{"formula": "Ti3Ta3Al2C4", "sg": "P3m1", "xc": "GGA-PBEsol", "density of states within about 0.4 eV of the Fermi level [states/eV per atom]": 0.361}
{"formula": "α-LaS2", "sg": "P2_1/c", "case": "antimony on the sulfur site (Sb_S) (next to 5 La), 1 in 16", "xc": "GGA-PBEsol", "remark": "doubtful: the moment doesn't fit the electron count, so bands are partly filled on this k-mesh", "net spin moment of the cell [μB]": 0.782, "largest spin moment on one atom [μB]": 0.192}
{"formula": "GaAlAsP", "sg": "Pmc2_1", "xc": "GFN1-xTB (tight binding)", "energy of mixing from GaAlAs2 and GaAlP2 in the Pmc21 structure [meV/atom]": -27.85}
{"formula": "SrSi2", "sg": "P4_332", "case": "(001) surface, 4.9 Å film", "observed": "bulk SrSi2 (P4332): band gap = 0.04 eV (polycrystal, electrical transport)", "xc": "r²SCAN+D4", "calculated band gap [eV]": 0.0}
{"formula": "W2MoSi3Ge3", "sg": "C2", "xc": "GGA-PBEsol", "mean distance from Si to its 10 nearest neighbours [Å]": 2.661, "mean distance from Ge to its 10 nearest neighbours [Å]": 2.664}
{"formula": "LiNbO3-type LiTaO3", "case": "(11-20) surface, 10.3 Å film", "xc": "rVV10", "electron affinity [eV]": 3.4}
{"formula": "Ga2Al3As2Sb3", "sg": "Cm", "case": "(010) surface, 4.3 Å film", "xc": "GGA-PBE", "mean distance to the nearest neighbour [Å]": 2.521, "distance between the film's outermost nuclei [Å]": 3.043, "shortest distance between two atoms [Å]": 2.427}
{"formula": "CsH2PO4", "sg": "P2_1/m", "case": "silicon on the phosphorus site (Si_P), 1 in 4", "xc": "GGA-PBE", "lattice constant a [Å]": 5.043, "lattice constant b [Å]": 6.462, "lattice constant c [Å]": 8.171, "mean distance from the doped site to its 4 nearest neighbours [Å]": 1.641, "change in volume per atom [%]": 4.967}
{"formula": "Zr2CSi", "sg": "Pmc21", "xc": "GGA-PBEsol", "density of states within about 0.2 eV of the Fermi level [states/eV per atom]": 0.246}
{"formula": "SrLa2P2Cl2", "sg": "Cc", "case": "neutral phosphorus interstitial (P_i), 28-atom cell, from the pure elements", "xc": "GGA-PBEsol", "formation energy [eV]": 1.3}
{"formula": "HfTiGe2", "sg": "Amm2", "case": "(010) surface, 5.6 Å film", "xc": "DFT-LDA", "mean distance to the nearest neighbour [Å]": 2.639, "distance between the film's outermost nuclei [Å]": 4.052, "shortest distance between two atoms [Å]": 2.560}
{"formula": "GeSb2STe3", "case": "neutral Sb vacancy (site 1 of 2) in a sheet, 28-atom cell", "xc": "revTPSS", "remark": "doubtful", "work function [eV]": 5.0}
{"formula": "TiFeO3", "sg": "R3c", "case": "neutral iron vacancy defect (Vac_Fe), 40-atom cell", "xc": "GGA-PBE", "net spin moment of the cell [μB]": 3.948, "largest spin moment on one atom [μB]": 3.636}
{"formula": "AlPS4", "sg": "I-4", "xc": "DFT-LDA", "calculated widest gap near the Fermi level [eV]": 2.218, "calculated gap between filled and empty levels [eV]": 2.218}
{"formula": "In3GaSe3S", "sg": "P3m1", "case": "neutral indium vacancy defect (Vac_In) (next to 1 In and 3 Se), 32-atom cell, from the pure elements", "xc": "r²SCAN+D3(BJ)", "formation energy [eV]": 3.2}
{"formula": "HfTiN2", "sg": "Pmmn", "case": "(010) surface, 4.4 Å film", "xc": "r²SCAN+rVV10", "work function [eV]": 2.8}
{"formula": "CrB-type ZrNi", "case": "(001) surface, 10.2 Å film", "xc": "EAM (force field)", "surface energy [J/m²]": 2.0}
{"formula": "RhCu2Al2", "sg": "R3m", "case": "Si substituting for Al (next to 6 Al, 3 Cu and 3 Rh), 25% Si", "xc": "r²SCAN+rVV10", "density of states within about 0.4 eV of the Fermi level [states/eV per atom]": 0.430}
{"formula": "hexagonal close-packed Ir", "case": "(10-10) surface, 14.1 Å film", "xc": "vdW-DF-C09", "surface energy [J/m²]": 3.4}
{"formula": "InGa2AlO6", "sg": "R3", "xc": "GGA-PBEsol", "lattice constant a [Å]": 5.079, "lattice constant c [Å]": 13.64}
{"formula": "Nb2InC MAX phase", "case": "boron on the carbon site (B_C), 1 in 8", "xc": "GGA-PBEsol", "substitution energy [eV]": 0.2}
{"formula": "Ge2SeTe", "sg": "P2_1/m", "case": "two-dimensional structure, 2 layers", "xc": "rev-vdW-DF2", "remark": "doubtful: the cells may differ in a second way, such as a distortion that only some of them made, so their differences needn't come from the stated change", "electron affinity [eV]": 4.0}
{"formula": "TiNbCo4", "sg": "F-43m", "case": "Au substituting for Co, 1 in 16", "xc": "DFT-LDA", "lattice constant a [Å]": 6.604, "mean distance from the doped site to its 6 nearest neighbours [Å]": 2.440, "change in volume per atom [%]": 3.121}
{"formula": "vacancy-ordered double perovskite Cs2PbCl6", "case": "(110) surface, 7.7 Å film", "xc": "GGA-PBEsol", "electron affinity [eV]": 5.7}